We ran LDA on CdI2-type PtSe2 (uniaxial strain ∥ [1-100]: +1.2%) and found that its V/N is 20.1 Å^3/atom. As measured, unstrained PtSe2 (P-3m1) has a volume of 20.18 Å³/atom (diffraction).
When ordered Sn0.25Si0.75O2 (space group C2/m, no. 12) (uniaxial strain ∥ [010]: -2%) is calculated with PET-MAD-S 1.6 (machine-learned potential), the V/N is 8.7 Å^3/atom.
When rutile NbO2 (at 12 GPa) is calculated with PET-OMat-S (machine-learned potential), the V/N is 11.7 Å^3/atom. Experimentally, NbO2 (I41/a) at ambient pressure has a volume of 11.72 Å³/atom (diffraction).
When Cu3 Se2 Te1 (space group P3m1, no. 156) is calculated with PET-OMAD-S (machine-learned potential), the V/N is 20.3 Å^3/atom.